| Crystal | Symmetry | measured | Method | r²SCAN bandgap including SOC [eV] |
|---|---|---|---|---|
| Ra2BiTaO6 | R-3 | - | r²SCAN+SOC | 2.37 |
| Y3Sb5O12 | I-43m | - | r²SCAN+SOC | 3.60 |
| BaWN3 | P2_1/c | - | r²SCAN+SOC | 1.65 |
| CaMgSi | P-62m | CaMgSi (Pnma): band gap 0.26 eV (photoemission) | r²SCAN+SOC | 0.12 |
| K4Au2IBr | P2/m | - | r²SCAN+SOC | 2.91 |
| Rb2Na3IO6 | C2/m | - | r²SCAN+SOC | 2.87 |
| K5BaH7 | Cmcm | - | r²SCAN+SOC | 3.26 |
| InAlO3 | P6_3/mmc | - | r²SCAN+SOC | 3.04 |
| KPa2O5F | P4/mmm | - | r²SCAN+SOC | 2.77 |
| RbGaPH | P3m1 | - | r²SCAN+SOC | 2.08 |
| NaBiWMoO8 | I-4 | NaBiWMoO8 (alloy, I41/a): band gap 3.24 eV (optical absorption) | r²SCAN+SOC | 2.75 |
| CsSbF6 | R-3m | - | r²SCAN+SOC | 6.28 |
| C10H9ClN4S | P-1 | - | r²SCAN+SOC | 2.25 |
| Bi5O7F | C2/m | - | r²SCAN+SOC | 2.48 |
| BaBS3 | P1 | - | r²SCAN+SOC | 1.89 |
| RbK2In3F12 | R-3m | - | r²SCAN+SOC | 5.42 |
| K3Tl3ZnF8 | R-3m | - | r²SCAN+SOC | 3.80 |
| Cs3Ta(O2)4 | I-42m | - | r²SCAN+SOC | 3.90 |
| h-BN | P63/mmc | band gap 6.0 eV (hexagonal, direct) | r²SCAN+SOC | 4.14 |
| Ag2AsHSe4 | P1 | - | r²SCAN+SOC | 0.79 |
| Rb5I4Cl | Immm | - | r²SCAN+SOC | 4.20 |
| ordered Ba1.5Sr0.5ZnWO6 | R3m | - | r²SCAN+SOC | 3.31 |
| Ca2NBr | R-3m | - | r²SCAN+SOC | 2.80 |
| C10H14O4 | C2 | - | r²SCAN+SOC | 6.36 |